Simulation summary

B1 strontium monosulfide; PBEsol; bulk modulus B_0: 53 GPa [experiment: bulk modulus 58 GPa]
Na2O (Fm-3m); PBEsol; theoretical band-gap energy: 1.9 eV
ceria (cerium(IV) oxide), +2.25% (001) biaxial strain; PBEsol; harmonic mean of the directional hole effective masses: 1.422 m0; strain energy E_s: 15.18 meV per atom; mean biaxial stress (tension positive): 8.435 GPa
AuAg2Sn (P-6m2); PBEsol; bulk modulus B_0: 100 GPa
calcite CaCO3 (R-3c), at 20 GPa; r2SCAN+rVV10; volume: 10 Å³/atom [experiment: CaCO3 (R-3c) at ambient pressure: volume 12.26 Å³/atom (diffraction)]
dilithium cyanamide (I4/mmm), at a pressure of 6 GPa; PBE0; theoretical band-gap energy: 5.8 eV
ordered Sn0.25Si0.75 (Fmm2), -0.5% (001) biaxial strain; optB88-vdW; volume: 25 Å³/atom
fluorite-type AuIn2, -0.8% (001) biaxial strain; r2SCAN; ρ(300 K): 8 μΩ cm [experiment: unstrained AuIn2 (Fm-3m): resistivity 8 μΩ cm (295 K, quoted from Jan et al.)]
NbWRhAl (P4mm); PBEsol; lowest Γ-point phonon frequency excluding acoustic modes (imaginary reported as negative): 95.64 cm⁻¹
YGa2 (P6/mmm), at the lattice parameters of YSi2; PBEsol (remark: without LO-TO splitting); highest phonon wavenumber at q = 0 (without LO–TO splitting): 305 cm⁻¹
zincblende cadmium(II) telluride; PBEsol; bulk modulus B_0: 42 GPa [experiment: bulk modulus 42.4 GPa]
KCuTe (P4/nmm); PBEsol (remark: doubtful); mean clamped-ion dielectric constant: 8.399; orientationally averaged refractive index in the long-wavelength limit: 2.898
Sr2N (R-3m), on the lattice of Ca2N; r2SCAN; DOS near E_F (about ±0.2 eV): 0.311 states/eV per atom; average band velocity magnitude at E_F: 4.681 10⁵ m/s; free-carrier plasma energy averaged over all directions: 2.796 eV; ab-plane unscreened plasma frequency: 3.264 eV; bare c-axis plasma frequency ω_p,c: 1.463 eV; ⟨ρλ⟩ (orientational average): 30.58 10⁻¹⁶ Ω m²
YCd (Pm-3m); PET-OMAD-S (machine-learned potential); Voigt–Reuss–Hill shear modulus: 24.02 GPa; modulus of elasticity (Hill average): 63.29 GPa; C11: 72.75 GPa; C12: 50.39 GPa; C44: 39.82 GPa; Poisson's ratio from the Hill-averaged bulk and shear moduli: 0.318
TaNbC2 (P-6m2); r2SCAN; lowest Γ-point phonon frequency excluding acoustic modes (imaginary reported as negative): 103.3 cm⁻¹
AlB2-type zirconium boride, +1% (10-10) biaxial strain; optB86b-vdW; theoretical band-gap energy: 0.0 eV
zincblende boron monophosphide (F-43m), +1.5% (110) biaxial strain; GW (G₀W₀@PBE); theoretical band-gap energy: 1.8 eV [experiment: unstrained BP (zinc blende, F-43m): band gap 2.0 eV]
AlB2-type magnesium diboride (P6/mmm); r2SCAN; lowest Γ-point phonon frequency excluding acoustic modes (imaginary reported as negative): 340.7 cm⁻¹; 300 K lattice-scattering resistivity in the basal plane: 6.652 μΩ cm; 300 K lattice-scattering resistivity along c: 6.407 μΩ cm; electron-phonon coupling strength λ: 0.683; electron MFP at 300 K: 18.36 nm [experiment: resistivity 9.6 μΩ cm (polycrystal, 300 K), electron–phonon coupling constant 0.89 (polycrystal, 87.7% dense, by McMillan's formula, McMillan formula with Tc = 39 K)]
cubic BaF2 (Fm-3m); PET-OMAD-S (machine-learned potential); isotropic average of the lattice thermal conductivity tensor at 300 K: 5.498 W m⁻¹ K⁻¹; mean phonon thermal conductivity κ_ph at 300 K, excluding phonon-isotope scattering: 5.509 W m⁻¹ K⁻¹ [experiment: thermal conductivity 11 W/(m K) (single crystal, 300 K)]
cubic perovskite cesium calcium tribromide; PBE (remark: doubtful); harmonic mean of the directional hole effective masses: 1.435 m0
zincblende aluminium arsenide, -3% [111] uniaxial strain, lateral dimensions fixed; LDA; electron effective mass: 0.38 m0 [experiment: unstrained AlAs (F-43m): electron mass 0.35 m_e (density-of-states, approximate)]
ordered PdGe0.5Si0.5 (P4/mmm); r2SCAN; product of resistivity and electron mean free path along the c direction: 8.630 10⁻¹⁶ Ω m²
rock-salt BaTe (Fm-3m), +1.5% uniaxial strain along [110]; LDA (remark: doubtful); electron effective mass: 0.29 m0
MoTaC2 (R3m); r2SCAN; volume: 13 Å³/atom